Computed values

C5H13Cl3N2Zn (P21), at 6 GPa / PET-MAD-S 1.6+D3(BJ) (machine-learned potential) / volume 9 Å³/atom; vs experiment: C5H13Cl3N2Zn (P21) at ambient pressure: volume 11.21 Å³/atom (293 K, diffraction)
orthorhombic lanthanum indate (Pnma) / PET-OMat-S (machine-learned potential) / volume 14 Å³/atom; vs experiment: volume 13.97 Å³/atom (295 K, diffraction)
Pt2NiCu (P-1) / EAM (force field) / volume 13 Å³/atom
MnFeIr2Co2In2 (P-4m2), P-4m2 order with 67% unlike pairs / r²SCAN / volume 15 Å³/atom
C6H16O14 (P-1), at 4 GPa / rVV10 / volume 7 Å³/atom; vs experiment: C6H16O14 (P-1) at ambient pressure: volume 7.50 Å³/atom (295 K, diffraction)
Zn3MgSr4Ge4 (C2/m) / PET-OMat-S (machine-learned potential) / volume 26 Å³/atom
K2CsF3 (P-3m1) / PET-MAD-S 1.6+D3(BJ) (machine-learned potential) / volume 21 Å³/atom
SnCd4Se2Te3 (R-3m) / PBEsol / volume 26 Å³/atom
C7H5Br2NO2 (P-1), -3% uniaxial strain along [001] / rVV10 / volume 12 Å³/atom; vs experiment: unstrained C7H5Br2NO2 (P-1): volume 12.35 Å³/atom (293 K, diffraction)
GaIn3Se3S (Cm), -2% biaxial strain in the (100) plane / rev-vdW-DF2 / volume 27 Å³/atom
silicon (P42/mnm) / PET-MAD-S 1.6 (machine-learned potential) / volume 23 Å³/atom; vs experiment: Si (Fd-3m): volume 20.02 Å³/atom (diffraction)
PtPdB (P2/m) / PBEsol / volume 13 Å³/atom
La2MgN3 (Immm) / PBEsol / volume 16 Å³/atom
Co4Al3Si (P4/mmm) / r²SCAN / volume 11 Å³/atom
copper (Fm-3m), +1.5% uniaxial strain along [001] / PBEsol / volume 11 Å³/atom; vs experiment: unstrained Cu (Fm-3m): volume 11.49 Å³/atom (180 K, diffraction)
Mo2AgScO8 (P-3m1) / r²SCAN+rVV10 / volume 15 Å³/atom
FeMnGe (Pmmn), at 8 GPa / MACE-MPA-0 (machine-learned potential) / volume 13 Å³/atom
C3H9ClSi (P21/m), at 4 GPa / PET-OMAD-S+D3(BJ) (machine-learned potential) / volume 8 Å³/atom
Al4InAsPSb3 (Cm) / r²SCAN / volume 27 Å³/atom
TiAlLiSe4 (I-4) / PBEsol / volume 25 Å³/atom
lithium hydrogen selenide (Pmc21) / PET-OMAD-S+D3(BJ) (machine-learned potential) / volume 16 Å³/atom
rock-salt yttrium arsenide (Fm-3m) / PBEsol / volume 24 Å³/atom; vs experiment: volume 24.21 Å³/atom (diffraction)
C4H8N10O8 (P-1), -3% biaxial strain in the (001) plane / rVV10 / volume 9 Å³/atom; vs experiment: unstrained C4H8N10O8 (P-1): volume 9.79 Å³/atom (296 K, diffraction)
PbNiCe (P63/mmc) / PBEsol / volume 22 Å³/atom